rhombohedral ZrAgTeSe (space group R3m, No. 160), at a pressure of 4 GPa
functional: DFT (PBEsol)
theoretical bandgap: 0.00 eV

orthorhombic Ta2O5 (space group Pbam, No. 55)
functional: DFT (PBEsol)
theoretical bandgap: 2.94 eV
measured: Ta2O5 (phase not stated): band gap = 4.0 eV (n-type)

rhombohedral ordered NaTa0.5Nb0.5O3 (space group R3, No. 146), at a pressure of 4 GPa
functional: revPBE
theoretical bandgap: 2.96 eV

hexagonal ZrTaNb2N4 (space group P-6m2, No. 187), -3% strain applied along the [0001] axis
functional: r2SCAN+rVV10
theoretical bandgap: 0.00 eV

trigonal ordered Cd0.5Zn0.5Se (space group P3m1, No. 156)
functional: GLLB-SC
theoretical bandgap: 1.63 eV
measured: Cd0.5Zn0.5Se (alloy, F-43m): band gap = 2.1 eV (experimental value quoted from Adachi's 2009 compilation)

monoclinic InGa3Al2As6 (space group C2, No. 5)
functional: GLLB-SC
theoretical bandgap: 1.15 eV

TlCu4Se3 (space group P4/mmm), -3% uniaxial strain along [001], other dimensions held
functional: DFT-LDA
theoretical bandgap: 0.00 eV

VMnB (space group Fmmm)
functional: DFT (PBEsol)
theoretical bandgap: 0.00 eV

SnSiO4 (space group Cmmm), on the lattice of GeSiO4
functional: B3LYP
theoretical bandgap: 6.33 eV

MoReS4, free-standing 2D crystal, in-plane strain: +0.8%, biaxial
functional: DFT (PBE)
theoretical bandgap: 0.00 eV

tetragonal BaLiTeF (space group P4/nmm, No. 129), (110) plane strained biaxially by -1.6%
functional: PBE0@PBE
theoretical bandgap: 4.03 eV

B27-TiB
functional: optB88-vdW
theoretical bandgap: 0.00 eV
measured: band gap = 0 eV (a metal, no gap)

rhombohedral BiAlO3 (space group R3m, No. 160), at a pressure of 5 GPa
functional: HSE06@PBE
theoretical bandgap: 3.88 eV

rhombohedral NaLaS2 (space group R-3m, No. 166)
functional: DFT (PBE)
theoretical bandgap: 2.56 eV

zinc-blende ZnS (space group F-43m), at 6 GPa
functional: r2SCAN meta-GGA
theoretical bandgap: 2.83 eV
measured: ZnS (sphalerite, F-43m) at ambient pressure: band gap = 3.6 eV (at Γ)

cubic Co2InSb (space group Fm-3m, No. 225), at a pressure of 4 GPa
functional: r2SCAN meta-GGA
theoretical bandgap: 0.00 eV